Computed values

MACE-MPA-0 (machine-learned potential) run on CoZnAl (F-43m, #216) finished: polycrystalline longitudinal sound velocity = 5.032 km s⁻¹, transverse sound velocity v_t of the polycrystalline aggregate = 2.069 km s⁻¹, elastic Debye temperature θ_D = 282.4 K
DFT (PBEsol) run on Ce2RuBiO6 (P4/mmm, #123) (remark: doubtful) finished: enthalpy of formation = -1.63 eV/atom
DFT-LDA run on BiSbS3 (Immm, #71), at 2 GPa (remark: doubtful: it relaxed to a cell whose proportions differ from the given one's by over 8%) finished: volume per atom = 22.9 Å3/atom
SevenNet-0 (machine-learned potential) run on CuBiTe2 (P-4m2) (remark: without LO-TO splitting) finished: maximum zone-center phonon frequency (no LO-TO splitting) = 154 cm⁻¹
PET-OMat-S (machine-learned potential) run on KNaH4N2 (Pm, #6), at 4.5 GPa finished: volume per atom = 10.2 Å3/atom
revPBE run on AgCoAl (I4mm), +4.5% biaxial strain in the (001) plane, other dimensions held finished: calculated energy gap = 0.00 eV
DFT (r2SCAN) run on Sr2PbNbO6 (P4/mmm, #123) finished: unit cell dimension a = 4.176 Å, lattice parameter c = 8.454 Å, crystal density = 6.435 g/cm3, average nearest-neighbour interatomic distance = 2.212 Å, minimum nearest-neighbour distance for Pb = 2.088 Å
MACE-MPA-0 (machine-learned potential) run on HfTaNi6 (P-6m2, #187) (remark: without LO-TO splitting) finished: maximum zone-center phonon frequency (no LO-TO splitting) = 226 cm⁻¹
DFT (PBE) run on Sc2InGaN4 (Fmmm, #69) finished: crystal density = 5.929 g/cm3, average nearest-neighbour interatomic distance = 2.212 Å, unit cell dimension a = 6.415 Å, lattice parameter b = 9.042 Å, lattice parameter c = 12.77 Å
DFT (PBEsol) run on trisilicon tetranitride (Fd-3m, #227), on the lattice of Ge3N4 finished: compression modulus = 126 GPa; vs experiment: unstrained Si3N4 (β, P63/m): bulk modulus = 234 GPa (ceramic, hot-pressed, textured)
PW91 run on MnCoPt3Ni3 (P-4m2, #115) finished: DOS within ~0.2 eV of E_F = 1.078 states/eV per atom, spin polarization near E_F = -55.89 %, maximum atom-resolved spin moment = 3.540 μ_B
DFT (r2SCAN) run on CuSn (P6_3/mmc, #194), on the lattice of AuSn finished: DOS within ~0.2 eV of E_F = 0.396 states/eV per atom, average v_F = 10.50 10⁵ m/s
SevenNet-0 (machine-learned potential) run on MnCoNi6 (P4/mmm) finished: shear modulus (VRH average) = 64.56 GPa, VRH-averaged elastic modulus E = 173.4 GPa, c11 = 245.7 GPa, c12 = 149.5 GPa, c13 = 156.4 GPa, c33 = 237.2 GPa
optB88-vdW run on SnPtS2Se2 (C2/m, #12) finished: DOS within ~0.2 eV of E_F = 0.060 states/eV per atom
DFT (PBE) run on MnCo (R-3m, #166), -2% uniaxial strain along [11-20] finished: lattice parameter c = 12.15 Å, crystal density = 9.080 g/cm3, average nearest-neighbour interatomic distance = 2.403 Å, shortest bond length from Co to its first coordination sphere = 2.403 Å, longest Co–neighbour distance in the first coordination sphere = 2.467 Å, mean lateral strain ε_lat = 0.513 %
GFN1-xTB (tight binding) run on cubic indium mononitride finished: energy relative to wurtzite = -9.69 meV/atom
DFT (PBEsol) run on LuSc5Ta2O14 (C2, #5), +3.6% biaxial strain in the (001) plane finished: effective mass of electrons = 1.47 m_0
PBE+D3(BJ) run on Cu2Sb2S5 (P-3m1) (remark: doubtful) finished: DOS within ~0.2 eV of E_F = 0.600 states/eV per atom
vdW-DF-cx run on BaPb2Sn3O9 (P4/mmm, #123) (remark: doubtful: it includes the strain energy of another functional's geometry) finished: enthalpy of formation = -1.74 eV/atom
optB88-vdW run on Ta2W3Nb (Cmm2, #35) finished: DOS within ~0.2 eV of E_F = 0.754 states/eV per atom
DFT-LDA run on VSnSe4 (P-3m1) finished: DOS within ~0.2 eV of E_F = 0.454 states/eV per atom, spin polarization near E_F = 63.24 %, maximum atom-resolved spin moment = 1.167 μ_B
DFT (PBE) run on HfWO5 (I4mm, #107), at 5 GPa finished: (V − V_0)/V_0 = -3.795 %
PBE+D3(BJ) run on Bi6TeSe5 (P3m1), -1.5% biaxial strain in the (0001) plane finished: volume per atom = 29.5 Å3/atom
PW91 run on lutetium scandium oxide (R3m, #160), +3% uniaxial strain along [0001] finished: calculated energy gap = 2.86 eV
PW91 run on ScAl3N4 (Pm-3m, #221), at 8 GPa finished: frequency of the lowest Γ-point optical mode (negative values denote imaginary frequencies) = 258.3 cm⁻¹, mean high-frequency relative permittivity = 6.481, mean long-wavelength refractive index = 2.546, optical anisotropy Δn (n_e − n_o) = 0.000
DFT (PBEsol) run on CdZnSi2O6 (R3, #146), -3% uniaxial strain along [1-100] finished: lattice parameter c = 14.60 Å, crystal density = 5.674 g/cm3, average nearest-neighbour interatomic distance = 1.825 Å, shortest bond length from Zn to its first coordination sphere = 1.950 Å, longest Zn–neighbour distance in the first coordination sphere = 1.975 Å, mean lateral strain ε_lat = 0.971 %
CHGNet 0.3.0 (machine-learned potential) run on Ba2FeNbO6 (P4/mmm), -1.5% biaxial strain in the (001) plane finished: volume per atom = 13.8 Å3/atom
DFT (PBE) run on BeZnS2 (P-6m2, #187) (remark: doubtful: it includes the strain energy of another functional's geometry) finished: enthalpy of formation = -0.63 eV/atom
PBE0@PBE run on Bi2Te2Se, two-dimensional structure finished: E_vac − E_CBM = 4.08 eV
DFT (r2SCAN) run on calcite-type manganous carbonate finished: unit cell dimension a = 4.774 Å, lattice parameter c = 15.52 Å, crystal density = 3.739 g/cm3, average nearest-neighbour interatomic distance = 1.470 Å; vs experiment: a = 4.775, c = 15.648 Å (single crystal, single-crystal X-ray diffraction), density = 3.7 g/cm³ (rhodochrosite, at STP)
DFT (PBE) run on AuInSn2 (P-3m1, #164) (remark: doubtful: it includes the strain energy of another functional's geometry) finished: enthalpy of formation = -0.07 eV/atom
PET-OMat-S (machine-learned potential) run on Ti4NbN5 (R-3m), +1.6% uniaxial strain along [0001], other dimensions held finished: energy relative to the unstrained structure = 3.410 meV/atom, uniaxial tensile stress (negative in compression) = 6.818 GPa